DFT results

Q: What does Vashishta (force field) give for SiO2 [P6222] (at 2 GPa)?
A: The volume per atom is 12.8 A^3/atom.
As measured, SiO2 (P6222) at ambient pressure has a volume of 13.23 Å³/atom (diffraction).

Q: What does r2SCAN meta-GGA give for ordered Hf0.25Ti0.75O2 [Cmmm] (-1.5% biaxial strain in the (100) plane)?
A: The a-axis lattice constant is 6.598 Å, the b lattice parameter is 6.503 Å, the unit cell dimension c is 5.970 Å, the D_calc is 5.835 g cm⁻³, the average nearest-neighbour interatomic distance is 1.950 Å and the smallest first-neighbour distance of titanium is 1.941 Å.

Q: What does r2SCAN meta-GGA give for Cl3Y [P63/m] (at 1 GPa)?
A: The volume per atom is 23.4 A^3/atom.
Measurements on Cl3Y (C2/m) at ambient pressure find a volume of 31.05 Å³/atom (diffraction).

Task: estimate the SevenNet-l3i5 (machine-learned potential) result for Br6Cs2PbSn [I4/mmm].
Answer: volume per atom 42.2 A^3/atom

Q: What does HSE06 hybrid DFT give for GeN2OSi [Cm]?
A: The calculated E_gap is 4.88 eV.

Task: estimate the PBE+D3(BJ) result for WZ AlAs (+1% biaxial strain in the (0001) plane) (remark: without LO-TO splitting).
Answer: highest optical phonon frequency at Γ 360 cm-1
When unstrained AlAs (zinc blende, F-43m) is measured, the highest zone-centre phonon is 363 cm⁻¹ (Raman).

Task: estimate the r2SCAN meta-GGA result for FH3Na4 [Pm-3m] (+1% uniaxial strain along [110], other dimensions held).
Answer: calculated direct gap Eg,dir 5.271 eV

Q: What does DFT-LDA give for Cu2O [Pn-3m] (+3% biaxial strain in the (001) plane)?
A: The calculated direct gap Eg,dir is 0.321 eV.
Measurements on unstrained Cu2O (cubic, Pn-3m) find a band gap of 2.17 eV (298 K).

Task: estimate the GGA-PBEsol result for B2 NiGa [Pm-3m].
Answer: enthalpy of formation -0.42 eV atom⁻¹
Experiment gives NiGa (Pm-3m) a formation enthalpy of -91 kJ/mol (B2).

Task: estimate the GGA-PBE result for AlLiS2 [R3m] (on the lattice of LiGaS2).
Answer: electron effective mass 0.27 m0

Task: estimate the PBE+D3 result for InAlSb2 [P3m1].
Answer: calculated direct gap Eg,dir 0.433 eV

Task: estimate the PBE+D3 result for BiI3 [P-31m].
Answer: electron effective mass 0.42 m0

Task: estimate the PET-OMAD-S (machine-learned potential) result for Bi2Hf3S3 [P-62m].
Answer: stiffness matrix element C44 37.67 GPa

Task: estimate the PET-MAD-S 1.6 (machine-learned potential) result for CS2Zr2 [I4/mmm] (remark: doubtful: it includes the strain energy of another functional's geometry).
Answer: enthalpy of formation -0.99 eV atom⁻¹

Q: What does revTPSS give for HfWTa2Si4 [Pm] (remark: doubtful: it includes the strain energy of another functional's geometry)?
A: The enthalpy of formation is -0.51 eV atom⁻¹.

Task: estimate the GGA-PBEsol result for BiCaFeO6Sr [F-43m] (on the lattice of BaCaFeBiO6) (remark: doubtful).
Answer: near-Fermi-level density of states (DOS, window half-width ≈ 0.2 eV) 0.233 states/eV per atom and spin polarization P close to the Fermi level -80.39 %